Simulation summary

- chalcopyrite CuBSe2: PET-OMat-S (machine-learned potential) V/N 17.2 A^3/atom
- barium iridium fluoride (BaIrF6) (space group R-3m, no. 166), +1.5% strain applied along the [11-20] axis: PBEsol V/N 14.6 A^3/atom; vs experimental value: unstrained BaIrF6 (R-3): volume 14.38 Å³/atom (293 K, diffraction)
- Ga5AlAs4Sb2 (space group P3m1, no. 156), -1.2% isotropic strain within the (0001) plane: r2SCAN V/N 24.3 A^3/atom
- In2Si2O7 (space group Fd-3m, no. 227), +2% isotropic strain within the (001) plane: GAM V/N 10.2 A^3/atom; vs experimental value: unstrained In2Si2O7 (C2/m): volume 11.89 Å³/atom (300 K, diffraction)
- intermetallic ScFe2Ga4 (space group I4/mmm, no. 139), at p = 2 GPa: PBEsol V/N 13.9 A^3/atom
- C7H10O5 (space group P21, no. 4), at p = 2 GPa: rVV10 V/N 7.9 A^3/atom; vs experimental value: C7H10O5 (P21) at ambient pressure: volume 8.64 Å³/atom (293 K, diffraction)
- Pt2Si3 (space group P63/mmc), at 12 GPa: r2SCAN V/N 15.0 A^3/atom
- Ag (space group Pm-3n, no. 223): HSE06 V/N 18.3 A^3/atom; vs experimental value: Ag (Fm-3m): volume 16.87 Å³/atom (diffraction)
- La3TiAl2O9 (space group P-3m1): MACE-MPA-0 (machine-learned potential) V/N 11.5 A^3/atom
- intermetallic Mn2Rh3Bi (space group P-3m1, no. 164): r2SCAN V/N 15.9 A^3/atom
- HfPdSb (space group P-62m), -0.5% biaxial strain in the (0001) plane: PBEsol V/N 18.9 A^3/atom
- intermetallic Co2PtCu4 (space group P1, no. 1): EAM (force field) V/N 11.6 A^3/atom